Calculated properties

[OFR2] ScCrO4 in I41/amd, no spin (remark: doubtful: it includes the strain energy of another functional's geometry): energy relative to the FM-initialized state = 267.2 meV per Cr atom
[EAM (force field)] Ag5Cu3 in P4/mmm: bulk modulus B = 113 GPa
[PBEsol+U] tetragonal Al₃AgEu in I4mm, no. 107: N(E) within ~0.2 eV of E_F = 0.401 states/eV per atom, spin polarization around the Fermi energy = 3.78 %, maximum site-projected spin moment = 6.720 μ_B
[B3LYP] monoclinic HgAgKS₂ in C2/m, no. 12, (010) plane strained biaxially by +3%: calculated band gap = 1.51 eV
[r²SCAN] tetragonal Co₄FeCr₃ in I4/mmm, no. 139, +3% biaxial strain parallel to (001), zero out-of-plane strain (remark: doubtful): net magnetization = 0.00 μ_B/atom
[r2SCAN+SOC] merenskyite (palladium ditelluride): cell volume per atom = 25.3 Å^3/atom [experiment: volume = 23.90 Å³/atom (113 K, diffraction)]
[r2SCAN+D3(BJ)] C20H14N2O8 in P-1: calculated band gap = 1.16 eV
[GGA-PBEsol] orthorhombic Cu₆AgCo in Pmm2, no. 25: formation energy from the elements = 0.14 eV per atom
[WC] tetragonal SnCd₂SiP₄ in I4̄, no. 82: CBM effective mass = 0.10 m_0
[HISS] rhombohedral BST50 in R3m, no. 160: CBM effective mass = 0.78 m_0
[HSE06] triclinic Li₂Pt₂La₄In₇Mg in P1, no. 1, (001) plane strained biaxially by -1.5%: calculated band gap = 0.00 eV
[HSE03] V5Mo2 in I4/mmm: calculated band gap = 0.00 eV
[HSE06] rhombohedral Sc₃YO₆ in R3̄, no. 148 (remark: doubtful): hole effective mass m_h* harmonically averaged over directions = 2.120 m_0
[LAK] CuAu-ordered In₀.₅Ga₀.₅Sb in P4̄m2, no. 115: cell volume per atom = 34.1 Å^3/atom
[GGA-PBEsol] hexagonal SrHOCl in P6₃mc, no. 186: cell volume per atom = 18.1 Å^3/atom
[r²SCAN] monoclinic Sc₆BC in P2/m, no. 10, (001) plane strained biaxially by -0.8%: unit-cell edge length a = 6.024 Å, unit-cell edge length b = 3.227 Å, c = 8.487 Å, density ρ = 2.979 g/cm³, average nearest-neighbor distance = 2.522 Å, shortest B nearest-neighbour distance = 2.383 Å